Calculated properties

hexagonal WSi2 (space group P6222), -1.5% biaxial strain in the (0001) plane | GGA-PBE | lattice constant a 4.544 Å | c-axis length 6.720 Å | ρ_calc 9.952 g/cc | ⟨d_NN⟩ 2.586 Å | shortest Si–X distance (X in the first shell) 2.578 Å | longest Si bond length in the first coordination shell 2.646 Å; vs expt.: unstrained WSi2 (CrSi2 type (C40), P6222): density = 10.12 g/cm³ (X-ray density); unstrained WSi2 (hexagonal, P6222): a = 4.614, c = 6.414 Å
MnP-type NiSi (space group Pnma, orthorhombic) | GGA-PBEsol | lattice constant a 5.117 Å | lattice parameter b 3.352 Å | c-axis length 5.506 Å | ρ_calc 6.102 g/cc | ⟨d_NN⟩ 2.265 Å | shortest Ni–X distance (X in the first shell) 2.265 Å; vs expt.: a = 5.15, b = 3.35, c = 5.6 Å (powder, X-ray diffraction, on the paper's own axes), density = 5.86 g/cm³ (B31 (MnP type))
HfRuSi₄ (space group Amm2, orthorhombic), at 4 GPa | GGA-PBE (remark: doubtful) | DOS within ~0.2 eV of E_F 0.139 states/eV per atom
MoRe (space group Cmm2, orthorhombic) | r²SCAN (remark: doubtful: it includes the strain energy of another functional's geometry) | heat of formation 0.10 eV atom⁻¹